crystal; symmetry; case; measured; theory; calculated band gap [eV]
Mn₃FeNi₂; #123; (110) slab, 6.0 Å thin film; -; r²SCAN; 0.0
Nb₃Al₂; #127; (100) slab, 17.4 Å thin film; -; HSE; 0.0
Hf₂Zr₂CoRuSi₄; #8; -; -; HSE; 0.0
Hf4RhCu; P4/mmm; (101) surface, 12.2 Å film; -; r2SCAN+SOC; 0.0
HgZnSSe; #17; (110) slab, 12.2 Å thin film; -; HISS; 2.3
Y₄SiAs₂Se; #119; -; -; LDA; 0.0
CaPb2Te3; Immm; (010) surface, 9.6 Å film; -; r²SCAN; 1.3
TaVO₅; #85; (100) slab, 13.6 Å thin film; -; HSE; 3.1
Mg4Au2Sn; R-3m; -; -; r2SCAN+SOC; 0.0
ScV₂; #139; -; -; rev-vdW-DF2; 0.0
B₂CS; #122; (110) slab, 5.8 Å thin film; -; HSEsol; 1.8
RhPt₃; #123; (110) slab, 5.8 Å thin film; -; TASK; 0.0
ordered GaTe₀.₅Se₀.₅; #12; -; GaTe0.5Se0.5 (alloy, monoclinic, C2/m): band gap 1.8 eV (nanostructure, photoluminescence); HSE12; 1.5
Sc₃SiSe₂; #71; (100) slab, 7.6 Å thin film; -; LDA; 0.0
YCo₂AlC; #63; (100) slab, 7.6 Å thin film; -; HSE12s; 0.0
Pt₂ZnGe₂; #164; (11-20) slab, 8.6 Å thin film; -; GGA-PBEsol; 0.0
TiMo₄; #166; -; -; HLE17; 0.0
HfPd8Al2; Immm; -; -; HSEsol; 0.0
RaI₂Br₂; #1; -; -; r2SCANh; 2.6
Sc3Ru2Ir; -; (10-10) film, about 8 Å thick ({211} on the underlying cubic axes), with Pt for the outermost Ir; -; r²SCAN; 0.0
Ti3Fe4Ga; P4/mmm; -; -; PBEsol+DMFT; 0.0
Cu₂HgSiO₄; #31; -; -; PBEsol+D3(BJ); 0.0
Li₂TaO₃; #12; (010) slab, 13.2 Å thin film; -; WC; 0.5
Y₂CBr₂; #12; -; -; rev-vdW-DF2; 0.8